Calculated properties

Q: What does r²SCAN give for CuAg in #221?
A: The V/N is 14.5 A^3/atom.

Q: What does PBE+D3(BJ) give for RbNaO8Br2 in #160?
A: The V/N is 21.3 A^3/atom.

Q: What does PET-OMat-S (machine-learned potential) give for wurtzite CdS in #186?
A: The V/N is 26.2 A^3/atom.
When it is measured, the volume is 25.12 Å³/atom (diffraction).

Q: What does GGA-PBEsol give for MgSnGe2N4 in Cm?
A: The V/N is 13.3 A^3/atom.

Q: What does GGA-PBEsol give for purple plague (AuAl2) in #225?
A: The V/N is 18.0 A^3/atom.
In the lab, it shows a volume of 18.00 Å³/atom (diffraction).

Task: estimate the GGA-PBE result for BaCaCu2O4 in Amm2 (at 4 GPa).
Answer: V/N 14.6 A^3/atom

Task: estimate the GFN1-xTB (tight binding) result for ordered Sn0.4Ge0.2Si0.4 in #160.
Answer: V/N 26.6 A^3/atom

Q: What does TPSS give for tetragonal PbTiO3 in P4mm (-1.2% biaxial strain in the (001) plane)?
A: The V/N is 12.5 A^3/atom.
Experimentally, unstrained PbTiO3 (P4mm) has a volume of 12.63 Å³/atom (diffraction).